{"compound": "hexagonal MoP", "space_group": "P6_3/mmc", "method": "PET-OMAD-S (machine-learned potential)", "mean atomic volume [A^3/atom]": 14.1, "experimental value": "MoP (P-6m2): volume = 14.35 Å³/atom (diffraction)"}
{"compound": "Ga3Se2S", "system": "sheet, +3% biaxial strain in its plane", "method": "AM05", "ionization energy [eV]": 5.74}
{"compound": "trigonal InBN2", "space_group": "P3m1", "method": "GW (G0W0 from PBE)", "calculated band gap [eV]": 1.65}
{"compound": "WMoS2Te2", "space_group": "P3m1", "system": "-3% biaxial strain in the (0001) plane, other dimensions held", "method": "PET-OMAD-S+D3(BJ) (machine-learned potential)", "strain energy per atom [meV per atom]": 28.40, "average in-plane normal stress (+ tensile, − compressive) [GPa]": -8.441}